Computed values

Crystal	Symmetry	Case	Functional	Remark	Result	experiment
CaPd2Ga3	P6/mmm	neutral Ca interstitial, 36-atom cell	HSE06 hybrid DFT	-	DOS near E<sub>F</sub> (about ±0.4 eV) 0.341 states/eV per atom	-
CaRhSn2	Cmcm	(001) surface, 14.9 Å film	r²SCAN+SOC	doubtful	DOS near E<sub>F</sub> (about ±0.2 eV) 0.415 states/eV per atom	-
BiScO<sub>3</sub>	No. 62	-	HSE06 hybrid DFT	-	formation energy from the elements -2.38 eV atom⁻¹	-
alpha-Cu3V2O8	P-1	(001) surface, 6.1 Å film	r2SCAN meta-GGA	-	E<sub>vac</sub> − E<sub>VBM</sub> 6.82 eV	-
Pt<sub>2</sub>YLa<sub>2</sub>	No. 127	neutral Y-on-Pt antisite, pure-element reservoirs, 30-atom supercell	MACE-MPA-0 (machine-learned potential)	-	formation enthalpy 3.73 eV	-
NbRb<sub>2</sub>O<sub>3</sub>F (100) surface	No. 107	10.0 Å thick	GAM	-	theoretical smallest direct gap 1.226 eV	-
Sn<sub>6</sub>Nb<sub>6</sub>Sr	No. 191	-	DFT-LDA	-	DOS near E<sub>F</sub> (about ±0.4 eV) 0.580 states/eV per atom	-
MnNiS4	-	P substituting for S (next to 1 Mn and 2 Ni) in a sheet, 1 in 24	MACE-MPA-0+D3(BJ) (machine-learned potential)	-	energy of substitution 0.64 eV	-
Nb<sub>3</sub>HfC<sub>2</sub>N<sub>2</sub> (010) surface	No. 8	4.6 Å thick	DFT (PBEsol)	-	DOS near E<sub>F</sub> (about ±0.2 eV) 0.709 states/eV per atom	-
Cu2HgGeSe2Te2	C2	In substituting for Hg, 1 in 4	WC	-	DOS near E<sub>F</sub> (about ±0.4 eV) 0.191 states/eV per atom	-
CoSrGe<sub>2</sub>O<sub>6</sub>	No. 15	-	HSE06 hybrid DFT	-	highest spin moment of any atom 2.719 Bohr magnetons	-
AuCs<sub>5</sub>As<sub>2</sub>	No. 166	-	r2SCAN meta-GGA	-	elastic stiffness coefficient c<sub>33</sub> 40.36 GPa; elastic stiffness coefficient c<sub>44</sub> 3.27 GPa; Poisson's ratio ν<sub>H</sub> in the Hill approximation 0.340; v<sub>L</sub> (polycrystal) 2.209 km s⁻¹; transverse sound velocity v<sub>t</sub> of the polycrystalline aggregate 1.087 km s⁻¹; Debye temperature from elastic constants 105.9 K	-
Ga<sub>2</sub>AuSe<sub>4</sub>	No. 111	Si on the Ga site, 1 in every 8 substituted	r²SCAN+rVV10	-	DOS near E<sub>F</sub> (about ±0.4 eV) 0.408 states/eV per atom	-
GaIn<sub>2</sub>As<sub>2</sub>Sb	No. 25	Sn on the Ga site (next to 4 As), 1 in every 4 substituted	r²SCAN+SOC	doubtful: it includes the strain energy of another functional's geometry	energy of substitution 0.97 eV	-
Hf<sub>2</sub>CSe (11-20) surface	No. 160	8.4 Å thick	r2SCAN meta-GGA	-	⟨d<sub>NN</sub>⟩ 2.312 angstrom; extent of the slab's atomic coordinates along the surface normal 7.751 angstrom; shortest interatomic contact 2.129 angstrom	-
ZrHf<sub>2</sub>S<sub>4</sub>Se<sub>2</sub>	No. 8	-	r²SCAN+D3(BJ)	-	formation energy from the elements -1.78 eV atom⁻¹	-
Ga<sub>2</sub>ZnSr	No. 63	-	r2SCAN meta-GGA	-	formation energy from the elements -0.36 eV atom⁻¹	-
AcBr2I	Cmcm	-	HSE06 hybrid DFT	-	formation energy from the elements -2.20 eV atom⁻¹	-
Zn<sub>2</sub>Cd<sub>3</sub>MgS<sub>6</sub> (10-10) surface	No. 157	6.0 Å thick	DFT (PBEsol)	-	surface energy γ 0.42 J m-2	-
Y<sub>3</sub>LaCa<sub>3</sub>Te<sub>8</sub>	No. 166	neutral Te-on-Ca antisite, 30-site supercell	HSE12	doubtful: the cell, or its vacuum, may be too small for this result	DOS near E<sub>F</sub> (about ±0.4 eV) 0.200 states/eV per atom	-
wurtz-stannite copper zinc silicon sulfide	-	In on the Zn site, 1 in every 4 substituted	DFT (PBEsol)	-	energy of substitution 1.62 eV	-
RuV<sub>11</sub>	No. 12	Fe on the vanadium site (site 3 of 5), 1 in every 22 substituted	HSE06 hybrid DFT	doubtful: this method may have relaxed the cell to another structure than the given one	energy of substitution 0.36 eV	-
zirconium monotelluride	No. 129	-	vdW-DF3-opt2	-	volume per atom 24.7 Å3/atom	ZrTe (P-6m2): volume = 23.68 Å³/atom (diffraction)
In<sub>3</sub>Ni<sub>2</sub>	No. 164	vanadium on the Ni site, 1 in every 12 substituted	r2SCAN meta-GGA	-	lattice parameter a 4.409 angstrom; lattice constant c 5.329 angstrom; average bond length at the dopant site (11 nearest neighbors) 2.805 angstrom; ΔV<sub>atom</sub>/V<sub>atom</sub> 1.956 %	-
AlCuZr	No. 187	-	PET-MAD-S 1.6 (machine-learned potential)	-	incompressibility 106 GPa	-
TbLiSe<sub>2</sub>	No. 166	-	PET-OMat-S (machine-learned potential)	-	formation energy from the elements -1.70 eV atom⁻¹	-
AlSc<sub>3</sub>Y<sub>2</sub>N<sub>6</sub>	No. 5	Mg on the Sc site (site 2 of 3), 1 in every 12 substituted	MS0	doubtful: it includes the strain energy of another functional's geometry	energy of substitution 3.33 eV	-
V<sub>2</sub>Y<sub>2</sub>O<sub>7</sub> (110) surface	No. 12	5.3 Å thick	r²SCAN+D3(BJ)	doubtful: it includes the strain energy of another functional's geometry	surface energy γ 1.26 J m-2	-
Pd2Te3	R-3c	-	optB88-vdW	-	DOS near E<sub>F</sub> (about ±0.4 eV) 0.524 states/eV per atom	-
MoNbCN	No. 187	neutral C-on-N antisite, 32-site supercell	DFT (PBEsol)	doubtful: the cell isn't fully relaxed	DOS near E<sub>F</sub> (about ±0.4 eV) 0.371 states/eV per atom	-
vanadium(III) fluoride	No. 221	-	r²SCAN-L	-	DOS near E<sub>F</sub> (about ±0.4 eV) 0.620 states/eV per atom; spin polarization P close to the Fermi level 100 %; highest spin moment of any atom 1.869 Bohr magnetons	-
Ti<sub>10</sub>Ge<sub>7</sub>	No. 162	Ta on the Ti site (site 2 of 3), 1 in every 20 substituted	DFT (PBEsol)	-	DOS near E<sub>F</sub> (about ±0.4 eV) 0.697 states/eV per atom	-